Computed values

[DFT-r2SCAN] Lu-Pt-Al compound LuPtAl (space group Pnma): density of states N(E) averaged over approximately EF ± 0.4 eV = 0.426 states/eV per atom
[DFT-PBEsol] Mg-La-Al compound Mg2La3Al7 (space group R-3m), In replacing Al (7-fold site), sublattice concentration 1/28: energy of substitution = 0.00 eV
[N12] PbHg2Cu4GeS6Se2 (space group Cm) (remark: doubtful: it includes the strain energy of another functional's geometry): energy of mixing ΔE_mix (reference states: Cu2HgPbS3Se and Cu2HgGeS3Se, both in space group Cm) = 11.38 meV/atom
[DFT-PBEsol] Nb-Fe-Pd compound Nb2FePd (space group P4/mmm), Ni replacing Fe, 25% Ni doping: density of states N(E) averaged over approximately EF ± 0.4 eV = 0.956 states/eV per atom
[DFT-PBEsol] gold indium antimonide AuInSb (space group P3m1) (remark: without LO-TO splitting): highest-frequency Γ mode without LO–TO splitting = 122 cm⁻¹
[DFT-PBEsol] Sr-Hg-Sn compound SrHgSn (space group Cmc2_1), neutral vacant Hg site, 24-atom supercell: average displacement of first-nearest-neighbor atoms away from the defect site = -0.067 Å, maximum host-atom displacement = 0.235 Å
[PBEsol+DMFT] platinum nickel sulfide PtNiS4 (space group P2/m), sheet, 2-layer slab: largest long-lived d-shell local moment in the paramagnetic state = 0.042 Bohr magnetons, largest instantaneous d-shell magnetic moment = 1.112 Bohr magnetons
[rev-vdW-DF2] rock-salt ScN (space group Fm-3m), neutral Sc vacancy, 32-atom cell, Sc-rich (remark: doubtful: it includes the strain energy of another functional's geometry): formation enthalpy = 9.54 eV
[r²SCAN+SOC] MgSc2Hf (space group P4/mmm), (110) surface, 11.3 Å film: density of states N(E) averaged over approximately EF ± 0.2 eV = 1.240 states/eV per atom
[r²SCAN+SOC] hafnium antimonide HfSb2 (space group Pnnm), (010) facet, 3.7 Å thick: E_vac − EF = 4.11 eV
[GW (G0W0@HSE06)] HgZn7Se8 (space group Pm): theoretical maximum bandgap in the neighbourhood of the Fermi energy = 2.031 eV, theoretical energy of the lowest unoccupied state relative to the highest occupied state = 2.031 eV
[DFT-r2SCAN] Sr-Rh-Ga compound SrRh4Ga6 (space group P-6m2), neutral H interstitial, 33-atom supercell: density of states N(E) averaged over approximately EF ± 0.4 eV = 0.383 states/eV per atom
[r²SCAN+D3(BJ)] zirconium tungsten molybdenum sulfide ZrWMoS6 (space group Cm), sheet, layer number N = 1: ionization potential = 6.32 eV
[DFT-HSE06] Sr2PbGe2 (space group Cmmm), neutral Ge-on-Pb antisite, 30-atom cell: density of states N(E) averaged over approximately EF ± 0.4 eV = 0.310 states/eV per atom
[PET-OMAD-S (machine-learned potential)] rutile-type CaCl2: average volume per atom = 27.7 Å^3/atom [experimental value: CaCl2 (Pnnm): volume 28.09 Å³/atom (diffraction)]
[DFT-r2SCAN] Ta-Nb-W-Ru compound Ta5NbW3Ru3 (space group Pm), neutral Ta on the Ru site (site 3 of 3), 24-atom supercell: density of states N(E) averaged over approximately EF ± 0.4 eV = 0.439 states/eV per atom
[DFT (LDA)] tungsten vanadium selenide W3VSe8 (space group P-6m2), I replacing Se (site 3 of 4), sublattice concentration 1/24 (remark: doubtful: it includes the strain energy of another functional's geometry): energy of substitution = 0.92 eV
[DFT-PBEsol] Mg3BN3 (space group P6_3/mmc), Te replacing Mg (4-fold site), sublattice concentration 1/18: theoretical maximum bandgap in the neighbourhood of the Fermi energy = 0.298 eV, theoretical energy of the lowest unoccupied state relative to the highest occupied state = 0.298 eV
[HISS] scandium zinc telluride Sc6ZnTe2 (space group P-62m), (10-10) facet, 6.7 Å thick: E_vac − EF = 3.09 eV
[HISS] vanadium bromide VBr2 (space group P-3m1) (remark: not the ground state): theoretical maximum bandgap in the neighbourhood of the Fermi energy = 4.891 eV, theoretical energy of the lowest unoccupied state relative to the highest occupied state = 4.891 eV, maximum spin magnetic moment on a single atom = 2.749 Bohr magnetons
[MS-B86bl] Sc-Pt-Zn compound ScPt2Zn (space group P6_3/mmc), (11-20) facet, 10.6 Å thick (remark: doubtful: it includes the strain energy of another functional's geometry): specific surface energy = 1.47 J m-2
[HISS+SOC] chalcopyrite SnCdAs2, Pb replacing Sn, sublattice concentration 1/10 (remark: doubtful): theoretical maximum bandgap in the neighbourhood of the Fermi energy = 0.423 eV, theoretical energy of the lowest unoccupied state relative to the highest occupied state = 0.423 eV [experimental value: undoped SnCdAs2 (chalcopyrite, I-42d): band gap 0.26 eV (0 K)]
[DFT-HSE06] MnFeAl12 (space group Amm2), neutral H interstitial, 28-atom cell: density of states N(E) averaged over approximately EF ± 0.4 eV = 0.230 states/eV per atom
[optB88-vdW] tetragonal InAgS2, Nb replacing In, sublattice concentration 1/10 (remark: doubtful: the moment doesn't fit the electron count, so bands are partly filled on this k-mesh): theoretical maximum bandgap in the neighbourhood of the Fermi energy = 0.560 eV, theoretical energy of the lowest unoccupied state relative to the highest occupied state = 0.000 eV [experimental value: undoped InAgS2 (chalcopyrite, I-42d): band gap 1.9 eV (direct, at unspecified low temperature, electroreflectance)]
[DFT (LDA)] SnPb4S3Se2 (space group Imm2), Bi replacing Pb (site 4 of 4), sublattice concentration 1/12: energy of substitution = 0.85 eV
[SevenNet-0 (machine-learned potential)] Ba3In2As3P (space group Cm): bulk modulus = 24 GPa
[DFT-PBEsol] Nb2SC MAX phase(11-20) slab, 8.2 Å thick: specific surface energy = 2.21 J m-2
[r²SCAN+SOC] Ag2K2GeS4 (space group Fddd): theoretical maximum bandgap in the neighbourhood of the Fermi energy = 2.128 eV, theoretical energy of the lowest unoccupied state relative to the highest occupied state = 2.128 eV
[r²SCAN+rVV10] C40 CrSi2, S replacing Si, sublattice concentration 1/18 (remark: doubtful: it includes the strain energy of another functional's geometry): energy of substitution = 2.67 eV
[vdW-DF3-opt2] strontium scandium arsenide SrScAs (space group I4/mmm), Na replacing Sr, sublattice concentration 1/10: density of states N(E) averaged over approximately EF ± 0.4 eV = 1.016 states/eV per atom
[PET-MAD-S 1.6 (machine-learned potential)] La-Zn-Al compound La2Zn2Al3 (space group P2_1/m), neutral vacant La site (12-fold site), relative to the pure elements, supercell of 28 atoms: formation enthalpy = 3.78 eV
[DFT-HSE06] Zr-Ru-Zn compound Zr2RuZn (space group P4/mmm), (110) facet, 11.5 Å thick: E_vac − EF = 4.14 eV